Computed values

formula & space group & system & method & remark & average volume per atom [Å3/atom] & expt. \\
\hline
Bi$_{2}$InCu$_{2}$Ag & No. 115 & - & PBEsol & - & 21.7 & - \\
Sr2Fe2BiAsN & Cm & 1 + 1 superlattice & PBEsol & not the ground state; doubtful & 19.7 & - \\
Ni$_{2}$Nb & No. 71 & - & r2SCAN & - & 12.8 & - \\
InAg$_{3}$Mg$_{2}$ & No. 164 & - & MACE-MPA-0 (machine-learned potential) & - & 19.0 & - \\
Sr2Cu2AlGaN2 & P21/m & 2 + 2 superlattice & r2SCAN & - & 17.2 & - \\
MgCdAt4 & I-4 & 1 + 1 superlattice & PET-MAD-S 1.6 (machine-learned potential) & doubtful: it relaxed to a cell whose proportions differ from the given one's by over 8% & 44.2 & - \\
PtPd$_{2}$Yb & No. 123 & - & PBEsol & doubtful: two programs disagree under PBEsol & 15.8 & - \\
InAuAg$_{2}$ & No. 156 & - & r2SCAN & - & 18.8 & - \\
cubic calcium metasilicate perovskite & - & - & HSE06 & - & 9.1 & CaSiO3 (P-1): volume 13.36 Å³/atom (diffraction) \\
AgAuIn4 & P-3m1 & 4 + 4 superlattice & PBEsol & - & 22.0 & - \\
SiGe & No. 4 & (2,2) superlattice & PBEsol & - & 19.2 & - \\
Cr$_{2}$As & No. 225 & - & r2SCAN & not the ground state; doubtful & 16.8 & Cr2As (P4/nmm): volume 13.64 Å³/atom (diffraction) \\